Computed values

* In4P2AsSb (space group P-42m): PBE+D3(BJ) (remark: doubtful) elastic stiffness constant C44 30.66 GPa, Poisson's ratio (Voigt–Reuss–Hill average) 0.317, empirically estimated Vickers hardness 3.367 GPa, polycrystalline longitudinal sound velocity 4.031 km/s, transverse wave speed cT in a polycrystalline solid 2.085 km/s, θD from the mean sound velocity 226.1 K
* Mg6O5S (space group P2/m), uniaxial strain ∥ [010]: -0.75%: DFT (LDA) average electron effective mass 0.31 mₑ
* SrBi3 (space group Pm-3m): DFT-PBEsol (remark: doubtful) theoretical density 9.566 g/cc
* InGaBP3 (space group P3m1): RPBE volume per atom 20 Å³/atom
* ScBN2 (space group P4/mmm): SCAN volume per atom 9 Å³/atom
* InAlS3 (space group P6_3/mmc), uniaxial strain ∥ [11-20]: +1%: DFT-PBEsol theoretical bandgap 1.1 eV
* ottemannite Sn2S3, biaxial ε∥ = +3%, (010) plane: rVV10 longest Sn bond length in the first coordination shell 3.524 Å, ε⊥ (normal to the (010) plane) -1.363 %
* Ga5AlP6 (space group Cm), +2% biaxial strain in the (001) plane, other dimensions held: DFT-PBE directionally averaged hole effective mass (harmonic mean) 0.230 mₑ
* KLaSn2O6 (space group P4/mmm): SevenNet-l3i5 (machine-learned potential) arithmetic mean of the Voigt and Reuss shear moduli 81.37 GPa, VRH Young's modulus 206.0 GPa, elastic stiffness constant C11 268.1 GPa, elastic stiffness constant C12 76.53 GPa, elastic stiffness constant C13 87.81 GPa, elastic stiffness constant C33 280.0 GPa
* LaAlSi (space group I4_1md): DFT-PBE (remark: without LO-TO splitting) ω_max(Γ) 410 cm^-1; vs measured: highest zone-centre phonon = 422 cm⁻¹ (body-centered tetragonal, LaPtGe-type, single crystal, 300 K, polarized Raman spectroscopy)
* Lu6ZnGeC2 (space group P4/mmm): PET-MAD-S 1.6 (machine-learned potential) enthalpy of formation -0.6 eV atom⁻¹
* HfVTiO6 (space group P3m1), at 5 GPa: DFT (LDA) magnetic moment per atom 0.1 μ_B/atom